Simulation summary

PET-MAD-S 1.6+D3(BJ) (machine-learned potential) predicts that zinc-blende CdSe (+0.8% isotropic strain within the (111) plane) has a volume of 28.6 Å³/atom. Experimentally, unstrained CdSe (P63mc) has a volume of 28.05 Å³/atom (diffraction).

DFT (PBE) predicts that CaF2-type NiSi2 (under 2 GPa pressure) has a volume of 13.3 Å³/atom. Experimentally, NiSi2 (Fm-3m) at ambient pressure has a volume of 13.17 Å³/atom (diffraction).

DFT (PBEsol) gives CaSb2Zn2 (P-3m1) a volume of 24.8 Å³/atom. Experiment gives it a volume of 25.50 Å³/atom (diffraction).

TPSS gives hexagonal NiSe (P6_3/mmc) a volume of 15.2 Å³/atom. In experiments on it, the volume is 15.51 Å³/atom (diffraction).

DFT (PBE) gives Al2Ge2La (P-3m1) a volume of 23.0 Å³/atom. In experiments on it, the volume is 22.43 Å³/atom (diffraction).

DFT (PBEsol) gives AlRu (P6_3/mmc) a volume of 13.8 Å³/atom. As measured, AlRu (Pm-3m) has a volume of 13.39 Å³/atom (diffraction).

Stillinger-Weber (force field) gives ordered Zn0.5Hg0.5Te (P-4m2) a volume of 30.9 Å³/atom.

PET-MAD-S 1.6 (machine-learned potential) predicts that hexagonal diamond Si (under 4 GPa pressure) has a volume of 19.4 Å³/atom. As measured, Si (Fd-3m) at ambient pressure has a volume of 20.02 Å³/atom (300 K, diffraction).

DFT (PBE) gives rock-salt YSe (Fm-3m) a volume of 24.0 Å³/atom. In the lab, it shows a volume of 23.19 Å³/atom (diffraction).

SevenNet-l3i5 (machine-learned potential) gives ordered Mg0.5Hg0.5S (P-4m2) (-1% isotropic strain within the (001) plane) a volume of 24.9 Å³/atom.

DFT (PBEsol) gives MgB2C2 (P-3m1) a volume of 7.3 Å³/atom.

DFT-LDA predicts that AgIr2Ni (P4/mmm) has a volume of 13.6 Å³/atom.

vdW-DF-C09 predicts that CuO2Sc (R-3m) has a volume of 10.7 Å³/atom. When CuO2Sc (P63/mmc) is measured, the volume is 12.78 Å³/atom (11 K, diffraction).

DFT (PBE) predicts that Zn2SSe (P3m1) (-0.8% biaxial strain in the (0001) plane) has a volume of 21.5 Å³/atom.

non-SCC DFTB (tight binding) predicts that alpha-quartz O2Si has a volume of 12.3 Å³/atom. In the lab, it shows a volume of 12.56 Å³/atom (diffraction).

DFT-LDA gives N2NbV (P-6m2) a volume of 9.4 Å³/atom.

DFT (PBEsol) predicts that ordered K1.75Na0.25S (P-43m) has a volume of 31.8 Å³/atom.

DFT (PBEsol) predicts that TiMoC (R3m) has a volume of 12.4 Å³/atom.

PBE+SOC gives ZnIn2 (Fm-3m) a volume of 24.6 Å³/atom.

DFT-LDA predicts that rock-salt InTe has a volume of 28.1 Å³/atom. As measured, it has a volume of 29.22 Å³/atom (diffraction).

DFT (PBEsol) predicts that PdSiZr (F-43m) (remark: doubtful) has a volume of 18.3 Å³/atom.

rigid-ion Morse (force field) gives rhombohedral BaO3Ti (R3m) (remark: doubtful) a volume of 12.8 Å³/atom. Experiment gives it a volume of 12.84 Å³/atom (diffraction).

DFT-LDA predicts that NiAl3 (P-6m2) has a volume of 13.9 Å³/atom.

DFT (PBEsol) gives BiScAl2N4 (R-3m) a volume of 11.0 Å³/atom.

MACE-MPA-0 (machine-learned potential) predicts that α-GeTe (R3m) (+2% isotropic strain within the (0001) plane) has a volume of 29.1 Å³/atom. In experiments on unstrained GeTe (Fm-3m), the volume is 27.16 Å³/atom (diffraction).

rSCAN predicts that rock-salt LaP (Fm-3m) (at 8 GPa) has a volume of 25.5 Å³/atom. Experiment gives LaP (Fm-3m) at ambient pressure a volume of 27.34 Å³/atom (diffraction).

DFT (PBE) predicts that cubic AsB (+3% isotropic strain within the (001) plane) has a volume of 14.6 Å³/atom. Measurements on unstrained AsB (F-43m) find a volume of 13.63 Å³/atom (diffraction).

DFT (PBEsol) gives cubic BaF2 (Fm-3m) (at 12 GPa) a volume of 16.7 Å³/atom. In experiments on BaF2 (Fm-3m) at ambient pressure, the volume is 19.86 Å³/atom (diffraction).

DFT (PBEsol) gives AlB2-type B2Zr (P6/mmm) (under 5 GPa pressure) a volume of 9.9 Å³/atom. In experiments on B2Zr (P6/mmm) at ambient pressure, the volume is 10.18 Å³/atom (diffraction).

r2SCAN+rVV10 gives BGaP2 (P3m1) a volume of 15.7 Å³/atom.

vdW-DF-C09 predicts that Ti2Cd (I4/mmm) has a volume of 17.7 Å³/atom. In experiments on Ti2Cd (I4/mmm), the volume is 18.36 Å³/atom (diffraction).

DFT (PBEsol) gives YGa2 (P6/mmm) (at 1 GPa) a volume of 20.0 Å³/atom. Experiment gives YGa2 (P6/mmm) at ambient pressure a volume of 21.10 Å³/atom (diffraction).